Simulation summary

When L10 NiFe (P4/mmm) (+2.4% shear strain between [001] and [100]) is calculated with HSE06 (remark: doubtful: it relaxed to a cell whose proportions differ from the given one's by over 8%), the magnetic moment is 2.06 μB/atom. In the lab, unstrained Fe0.5Ni0.5 (alloy, Fm-3m) shows a saturation moment per atom of 1.69 μB (experimental value quoted from Swartzendruber et al.).
We ran RS-DDH on NiBa$_{3}$O$_{4}$ (R$\bar{3}$c, No. 167) and found that its magnetic moment is 0.25 μB/atom.
We ran r²SCAN on Mn$_{2}$As (P4/nmm, No. 129) (under uniaxial strain of +1% in the [100] direction) and found that its magnetic moment is 2.48 μB/atom.
When GaTi$_{2}$LaC (P4/mmm, No. 123) is calculated with HSE06, the magnetic moment is 0.45 μB/atom.
We ran r²SCAN on CoNi2Ag (R-3m) and found that its magnetic moment is 0.82 μB/atom.
We ran PBEsol on CuNi (Amm2, No. 38) and found that its magnetic moment is 0.10 μB/atom.
We ran HSE06 on InMn$_{2}$AgTe$_{4}$ (I$\bar{4}$2m, No. 121) and found that its magnetic moment is 0.00 μB/atom.
We ran r²SCAN on Ru$_{3}$FeSc$_{4}$ (Im$\bar{3}$m, No. 229) and found that its magnetic moment is 0.29 μB/atom.
We ran r²SCAN-L on B2 NiMn (Pm-3m) and found that its magnetic moment is 2.26 μB/atom.
We ran PBEsol on Co2AgAl2 (Cm) and found that its magnetic moment is 0.32 μB/atom.
When Mn3Pt (Pm-3m) is calculated with optB86b-vdW, the magnetic moment is 0.48 μB/atom.
We ran PBEsol on PbCoTi$_{2}$ (F$\bar{4}$3m, No. 216) and found that its magnetic moment is 0.75 μB/atom.
When PdRh (P$\bar{6}$m2, No. 187) (cell parameters taken from PtPd) is calculated with r²SCAN, the magnetic moment is 0.90 μB/atom.
When Hf$_{2}$VS$_{3}$Se$_{3}$ (P3m1, No. 156) is calculated with rVV10, the magnetic moment is 0.12 μB/atom.
When NiVBaAs$_{2}$ (I$\bar{4}$m2, No. 119) (cell parameters taken from BaVNiP$_{2}$) is calculated with TM, the magnetic moment is 0.21 μB/atom.
When CoTi$_{2}$Ge (F$\bar{4}$3m, No. 216) is calculated with r²SCAN, the magnetic moment is 0.75 μB/atom.
We ran HSE06 on RhLi$_{3}$O$_{4}$ (Cmmm, No. 65) ((010) biaxial strain, ε = -2%) and found that its magnetic moment is 0.00 μB/atom.
When PtFe$_{2}$ (Cmmm, No. 65) (cell parameters taken from Fe$_{2}$Co) is calculated with PBEsol+SOC, the magnetic moment is 1.60 μB/atom.
We ran r²SCAN on MnVTaTi$_{2}$ (Fmm2, No. 42) and found that its magnetic moment is 0.61 μB/atom.
We ran r²SCAN on SnNi$_{2}$Gd$_{2}$ (Immm, No. 71) and found that its magnetic moment is 2.89 μB/atom.
We ran r²SCAN+D3(BJ) on Pt$_{2}$TiSe$_{4}$Te$_{2}$ (P$\bar{3}$m1, No. 164) (+2% [11$\bar{2}$0] uniaxial strain, lateral dimensions fixed) and found that its magnetic moment is 0.03 μB/atom.
When Mo$_{2}$BaO$_{4}$ (Imma, No. 74) is calculated with LDA+U, the magnetic moment is 0.00 μB/atom.
When VSn2Se4Te2 (C2/m) (on the lattice of VPt2Se4Te2) is calculated with rVV10, the magnetic moment is 0.17 μB/atom.
We ran HSE06 on VSrF$_{6}$ (R$\bar{3}$m, No. 166) ((11$\bar{2}$0) biaxial strain, ε = -1%) and found that its magnetic moment is 0.12 μB/atom.